First-principles data

rocksalt AgCl / GGA-PBEsol / VRH shear modulus G 7.59 GPa / Young's modulus (Voigt–Reuss–Hill average) 21.82 GPa / elastic stiffness c11 79.70 GPa / elastic stiffness c12 46.96 GPa / elastic stiffness c44 4.28 GPa; vs measured: shear modulus 8.1 GPa (rock salt, 300 K, Hill average of single-crystal constants, ultrasonic pulse), Young's modulus 20 GPa, C11 75.85 GPa (single crystal, 20 K, ultrasonic), C12 36.2 GPa (single crystal, 293 K, ultrasonic), C44 6.25 GPa (NaCl structure, single crystal, 298 K)
SnWO5 (C2) / PET-OMat-S+D3(BJ) (machine-learned potential) / VRH shear modulus G 70.11 GPa / Young's modulus (Voigt–Reuss–Hill average) 178.1 GPa / Poisson's ratio from the Hill-averaged bulk and shear moduli 0.270 / polycrystalline P-wave velocity 5.457 km/s / speed of sound (shear waves, polycrystal) 3.062 km/s / Debye temperature (elastic) 441.5 K
Fe6PtNi (P4/mmm) / EAM (force field) (remark: doubtful: it relaxed to a cell whose proportions differ from the given one's by over 8%) / VRH shear modulus G 79.43 GPa / Young's modulus (Voigt–Reuss–Hill average) 209.5 GPa / elastic stiffness c11 338.2 GPa / elastic stiffness c12 84.24 GPa / elastic stiffness c13 164.7 GPa / elastic stiffness c33 234.6 GPa
BiNbO4 (Cmmm) / PET-OMat-S (machine-learned potential) / VRH shear modulus G 60.62 GPa / Young's modulus (Voigt–Reuss–Hill average) 160.1 GPa
CuFe2Co2Ni7 (P-4m2) / MACE-MPA-0 (machine-learned potential) / VRH shear modulus G 96.31 GPa / Young's modulus (Voigt–Reuss–Hill average) 247.9 GPa / elastic stiffness c11 273.6 GPa / elastic stiffness c12 150.9 GPa / elastic stiffness c13 153.6 GPa / elastic stiffness c33 281.2 GPa
MgCuO2 (Pmc2_1) / PET-OMat-S (machine-learned potential) / VRH shear modulus G 29.16 GPa / Young's modulus (Voigt–Reuss–Hill average) 81.08 GPa
Si3Se2O4 (C2) / MACE-MPA-0 (machine-learned potential) / VRH shear modulus G 29.76 GPa / Young's modulus (Voigt–Reuss–Hill average) 78.07 GPa / Poisson's ratio from the Hill-averaged bulk and shear moduli 0.312 / polycrystalline P-wave velocity 5.915 km/s / speed of sound (shear waves, polycrystal) 3.093 km/s / Debye temperature (elastic) 391.9 K
Ca2RuH6 (Fm-3m) / MACE-MPA-0 (machine-learned potential) / VRH shear modulus G 39.88 GPa / Young's modulus (Voigt–Reuss–Hill average) 95.88 GPa / elastic stiffness c11 110.6 GPa / elastic stiffness c12 25.18 GPa / elastic stiffness c44 38.09 GPa / Poisson's ratio from the Hill-averaged bulk and shear moduli 0.202
ZrTaSi4 (F222) / PET-OMat-S (machine-learned potential) / VRH shear modulus G 109.1 GPa / Young's modulus (Voigt–Reuss–Hill average) 263.3 GPa
Co (Fm-3m) / MACE-MPA-0 (machine-learned potential) / VRH shear modulus G 105.5 GPa / Young's modulus (Voigt–Reuss–Hill average) 270.3 GPa / elastic stiffness c11 292.6 GPa / elastic stiffness c12 162.8 GPa / elastic stiffness c44 146.1 GPa / Poisson's ratio from the Hill-averaged bulk and shear moduli 0.281; vs measured: Young's modulus 199.7 GPa (β (fcc), 298 K), C11 225 GPa (298 K), C12 160 GPa (298 K), C44 92 GPa (298 K), Poisson's ratio 0.337 (β (fcc), 298 K); Co (P63/mmc): shear modulus 80 GPa (298 K)
Au2AgInSn (P-6m2) / MACE-MPA-0 (machine-learned potential) / VRH shear modulus G 7.29 GPa / Young's modulus (Voigt–Reuss–Hill average) 21.07 GPa / elastic stiffness c11 64.90 GPa / elastic stiffness c12 62.42 GPa / elastic stiffness c13 54.77 GPa / elastic stiffness c33 104.6 GPa
PdCo5GeSi5 (Pmm2) / MACE-MPA-0 (machine-learned potential) / VRH shear modulus G 59.49 GPa / Young's modulus (Voigt–Reuss–Hill average) 157.9 GPa / Poisson's ratio from the Hill-averaged bulk and shear moduli 0.328 / polycrystalline P-wave velocity 5.702 km/s / speed of sound (shear waves, polycrystal) 2.888 km/s / Debye temperature (elastic) 422.0 K
K2SbNbO6 (P4/mmm) / SevenNet-0 (machine-learned potential) / VRH shear modulus G 107.2 GPa / Young's modulus (Voigt–Reuss–Hill average) 262.4 GPa / elastic stiffness c11 334.8 GPa / elastic stiffness c12 63.80 GPa / elastic stiffness c13 68.84 GPa / elastic stiffness c33 352.0 GPa
ordered Ta0.5Nb0.5O2 (P2_1/c) / MACE-MPA-0 (machine-learned potential) / VRH shear modulus G 73.03 GPa / Young's modulus (Voigt–Reuss–Hill average) 200.3 GPa
Al3NP2 (P3m1) / GGA-PBEsol / VRH shear modulus G 47.08 GPa / Young's modulus (Voigt–Reuss–Hill average) 122.5 GPa / elastic stiffness c11 161.2 GPa / elastic stiffness c12 68.47 GPa / elastic stiffness c13 59.49 GPa / elastic stiffness c33 232.1 GPa
Co2Pt2GeSi3 (Pm) / MACE-MPA-0 (machine-learned potential) / VRH shear modulus G 79.75 GPa / Young's modulus (Voigt–Reuss–Hill average) 208.5 GPa
YScIn2N4 (I4/mmm) / SevenNet-l3i5 (machine-learned potential) / VRH shear modulus G 89.76 GPa / Young's modulus (Voigt–Reuss–Hill average) 226.8 GPa / elastic stiffness c11 282.1 GPa / elastic stiffness c12 99.91 GPa / elastic stiffness c13 100.5 GPa / elastic stiffness c33 271.7 GPa
wurtzite InSb / PET-MAD-S 1.6 (machine-learned potential) / VRH shear modulus G 20.39 GPa / Young's modulus (Voigt–Reuss–Hill average) 52.93 GPa / elastic stiffness c11 73.56 GPa / elastic stiffness c12 32.64 GPa / elastic stiffness c13 23.67 GPa / elastic stiffness c33 86.34 GPa; vs measured: InSb (zincblende, F-43m): shear modulus 24.2 GPa (isotropic polycrystal average), Young's modulus 61.9 GPa (isotropic polycrystal average)
ZrMnCoAl (F-43m) / SevenNet-0 (machine-learned potential) / VRH shear modulus G 29.40 GPa / Young's modulus (Voigt–Reuss–Hill average) 82.18 GPa / elastic stiffness c11 151.0 GPa / elastic stiffness c12 125.5 GPa / elastic stiffness c44 50.88 GPa / Poisson's ratio from the Hill-averaged bulk and shear moduli 0.398
CdCo2O3 (I-4m2) / MACE-MPA-0 (machine-learned potential) (remark: not the ground state) / VRH shear modulus G 24.87 GPa / Young's modulus (Voigt–Reuss–Hill average) 69.81 GPa / elastic stiffness c11 176.3 GPa / elastic stiffness c12 72.60 GPa / elastic stiffness c13 109.1 GPa / elastic stiffness c33 150.8 GPa
ScGa3O6 (R3) / MACE-MPA-0+D3(BJ) (machine-learned potential) / VRH shear modulus G 77.95 GPa / Young's modulus (Voigt–Reuss–Hill average) 205.7 GPa / elastic stiffness c11 330.1 GPa / elastic stiffness c12 163.5 GPa / elastic stiffness c13 117.3 GPa / elastic stiffness c33 270.8 GPa
Ta3Co8Al (C2/m) / EAM (force field) / VRH shear modulus G 63.66 GPa / Young's modulus (Voigt–Reuss–Hill average) 173.2 GPa / Poisson's ratio from the Hill-averaged bulk and shear moduli 0.360 / polycrystalline P-wave velocity 5.059 km/s / speed of sound (shear waves, polycrystal) 2.364 km/s / Debye temperature (elastic) 340.1 K
cubic SrTiO3 (Pm-3m) / GGA-PBEsol / VRH shear modulus G 117.7 GPa / Young's modulus (Voigt–Reuss–Hill average) 291.7 GPa / elastic stiffness c11 350.6 GPa / elastic stiffness c12 103.7 GPa / elastic stiffness c44 114.1 GPa; vs measured: shear modulus 117 GPa (perovskite, isotropic aggregate), Young's modulus 267 GPa, C11 315 GPa (cubic perovskite, single crystal, 300 K, resonant ultrasound spectroscopy), C12 100.64 GPa (cubic, single crystal, 298 K), C44 124 GPa (single crystal)
ordered In0.875Al0.125N (Pm) / GFN1-xTB (tight binding) / VRH shear modulus G 30.21 GPa / Young's modulus (Voigt–Reuss–Hill average) 80.35 GPa / Poisson's ratio from the Hill-averaged bulk and shear moduli 0.330 / theoretical Vickers hardness (Hv, empirical model) 4.561 GPa / polycrystalline P-wave velocity 4.510 km/s / speed of sound (shear waves, polycrystal) 2.272 km/s